DFT results

Within LDA, TiSnS$_3$Se (P3m1, no. 156) (+1.6% isotropic strain within the (0001) plane) is found to have a calculated band gap of 0.0 eV. Within HSE06@PBE, ordered In$_{0.25}$Ga$_{0.5}$Al$_{0.25}$Sb (Pm, no. 6) is found to have a calculated band gap of 0.9 eV. Within GGA-PBEsol, GaAl4As5 (R3m) (-0.5% biaxial strain in the (11-20) plane) is found to have a calculated band gap of 1.2 eV. SmTe (Fm$\bar{3}$m, no. 225) was studied in LDA, where its calculated band gap equals 0.0 eV. In experiments on it, the band gap is 0.63 eV (cubic, 4f-5d transition). zinc-blende CdTe (F$\bar{4}$3m, no. 216) was studied in LDA, where its calculated band gap equals 0.5 eV. In the lab, it shows a band gap of 1.5 eV (bulk). Within LAK, BaCaHfSnO$_6$ (F$\bar{4}$3m, no. 216) is found to have a calculated band gap of 4.8 eV. Pd$_4$Ni$_3$ (R$\bar{3}$m, no. 166) was studied in GGA-PBEsol, where its calculated band gap equals 0.0 eV. ordered Hf$_{0.5}$Zr$_{0.25}$Ti$_{0.25}$O$_2$ (P$\bar{4}$m2, no. 115) (+0.8% isotropic strain within the (001) plane) was studied in PBE0, where its calculated band gap equals 4.5 eV. PbZrO$_2$Se (P4/mmm, no. 123) (P = 5 GPa) was studied in GGA-PBEsol, where its calculated band gap equals 0.9 eV. SrSnTi$_2$O$_6$ (P4/mmm, no. 123) was studied in r²SCAN0, where its calculated band gap equals 3.6 eV. Within r²SCAN, ordered Hf$_{0.5}$Ti$_{0.5}$WO$_4$ (Cmmm, no. 65) (uniaxially strained by +1% along [001], zero transverse strain) is found to have a calculated band gap of 0.0 eV. HfWO$_4$ (Cmmm, no. 65) was studied in PBE+U, where its calculated band gap equals 0.0 eV. Within PBE0, beta-Li$_3$Sb is found to have a calculated band gap of 1.7 eV. Experimentally, it has a band gap of 1.25 eV (β). Ti$_3$VO$_8$ (C2/m, no. 12) (+1.5% isotropic strain within the (100) plane) was studied in PW91+U, where its calculated band gap equals 1.3 eV. Within HSE06, Na$_3$PAs$_2$Cl$_2$ (Fmm2, no. 42) (fixed Na$_3$PAs$_2$Br$_2$ cell) is found to have a calculated band gap of 1.2 eV. InTaC$_2$ (P6$_3$mc, no. 186) (fixed InVC$_2$ cell) was studied in GW (G₀W₀@PBE), where its calculated band gap equals 0.7 eV. ordered In$_{0.4}$Al$_{0.4}$Ga$_{0.2}$P (C2, no. 5) was studied in GGA-PBEsol, where its calculated band gap equals 1.6 eV. Within HSE06@PBE, ordered Sn$_{0.5}$Ge$_{0.25}$Si$_{0.25}$O$_2$ (Cmm2, no. 35) (+2% (001) biaxial strain, out-of-plane dimension fixed) is found to have a calculated band gap of 2.6 eV. CsPbIF$_2$ (P4/mmm, no. 123) was studied in AM05, where its calculated band gap equals 2.0 eV. Within GGA-PBE, orthorhombic ZnSiN$_2$ (Pna2$_1$, no. 33) (+1% isotropic strain within the (010) plane) is found to have a calculated band gap of 3.1 eV. Mn$_2$Te$_3$ (R$\bar{3}$c, no. 167) (+1.6% isotropic strain within the (0001) plane) was studied in LDA, where its calculated band gap equals 0.0 eV. YNbO$_4$ (Cmmm, no. 65) (P = 5 GPa) was studied in LDA, where its calculated band gap equals 2.2 eV. As measured, YNbO4 (C2/c) at ambient pressure has a band gap of 4.1 eV. Within WC, LiAgS$_2$ (Pnnm, no. 58) is found to have a calculated band gap of 0.4 eV. ordered WSnS$_{1.5}$Se$_{2.5}$ (Pm, no. 6) was studied in HSE06, where its calculated band gap equals 0.0 eV. CsH (Pm$\bar{3}$m, no. 221) was studied in GW (G₀W₀@PBE), where its calculated band gap equals 4.5 eV. Measurements on CsH (Fm-3m) find a band gap of 4.4 eV (at zero pressure). Within GGA-PBEsol, CsPbBr$_3$ (Amm2, no. 38) (+1.2% [010] uniaxial strain) is found to have a calculated band gap of 1.7 eV. ordered Mo$_{0.5}$W$_{0.5}$SSe (P$\bar{6}$m2, no. 187) (-0.75% isotropic strain within the (0001) plane) was studied in GW (G₀W₀@PBE) (remark: doubtful), where its calculated band gap equals 1.7 eV. Experimentally, Mo0.5W0.5SSe (alloy, P63/mmc) has an optical gap of 1.74 eV (nanostructure, UV-Vis absorbance). Cd$_2$MgS$_3$ (P3m1, no. 156) (+3.6% isotropic strain within the (0001) plane) was studied in GGA-PBEsol, where its calculated band gap equals 1.3 eV. A sheet of BN was studied in HSE06@PBE, where its calculated band gap equals 5.6 eV. Within HSE06, tetragonal BaTiO$_3$ (P4mm, no. 99) (-0.8% [001] uniaxial strain) is found to have a calculated band gap of 3.2 eV. Measurements on unstrained BaTiO3 (P4mm) find a band gap of 3.23 eV. Pb2SnTi3O9 (P4/mmm) was studied in GGA-PBE, where its calculated band gap equals 1.4 eV. Nb$_2$Ti$_2$CN$_3$ (Cmmm, no. 65) was studied in GGA-PBEsol, where its calculated band gap equals 0.0 eV.